{"compound": "CdIn2GeN4", "space_group": "I-42m", "system": "(102) surface", "method": "r2SCAN+rVV10", "ionisation energy [eV]": 5.41}
{"compound": "GaCr2", "space_group": "I4/mmm", "method": "r2SCAN meta-GGA", "elastic shear modulus [GPa]": 96, "Young's modulus E [GPa]": 217}
{"compound": "niningerite (MgS)", "method": "HSE06 hybrid DFT", "computed VBM–CBM gap [eV]": 3.82}
{"compound": "Mg2P2Se6", "space_group": "R-3", "method": "HSE06 hybrid DFT", "computed VBM–CBM gap [eV]": 3.01}
{"compound": "α-GaAgO2", "method": "r2SCAN+rVV10", "K0 [GPa]": 166, "experiment": "bulk modulus 172 GPa (delafossite, powder, high-pressure X-ray diffraction)"}
{"compound": "orthorhombic MgLiN", "method": "r2SCAN meta-GGA", "K0 [GPa]": 104}
{"compound": "LiH", "space_group": "Fm-3m", "method": "r2SCAN meta-GGA", "average volume per atom [Å^3/atom]": 8.0, "experiment": "volume 8.16 Å³/atom (diffraction)"}
{"compound": "ScAsSe", "space_group": "P4/nmm", "method": "r2SCAN+rVV10", "ΔEf [eV per atom]": -1.42}
{"compound": "SnCdCu2Te2Se2", "space_group": "C2", "method": "r2SCAN+rVV10", "average volume per atom [Å^3/atom]": 26.9}
{"compound": "tetragonal spinel Cr2FeO4", "method": "r2SCAN+U", "elastic shear modulus [GPa]": 72, "Young's modulus E [GPa]": 191, "experiment": "Cr2FeO4 (chromite, spinel, Fd-3m): shear modulus 104.9 GPa (single crystal, 298 K)"}
{"compound": "ZnNdAsO", "space_group": "P4/nmm", "method": "HSE06, without spin-orbit coupling", "remark": "4f levels left out", "computed absorber band gap in the cell [eV]": 1.60, "experiment": "optical gap 1.9 eV (roughly, at an unstated temperature, by optical measurement)"}
{"compound": "AlGaAg2O4", "space_group": "P-3m1", "method": "derived from DFT (r2SCAN)", "band gap of the r2SCAN starting point for G0W0 [eV]": 1.49}
{"compound": "RhLi2O3", "space_group": "C2/m", "method": "r2SCAN+DMFT at 600 K, paramagnetic", "DMFT bandgap Eg in the PM phase [eV]": 0.0}
{"compound": "SnLa2Te", "space_group": "C2/c", "method": "r2SCAN+rVV10", "magnetization M [Bohr magnetons per atom]": 0.00}
{"compound": "Au3SrGe", "space_group": "P4/nmm", "method": "r2SCAN meta-GGA", "ΔEf [eV per atom]": -0.56}
{"compound": "(0001) Bi3Te2S surface", "space_group": "P-3m1", "method": "r2SCAN+rVV10", "vacuum work function [eV]": 4.51}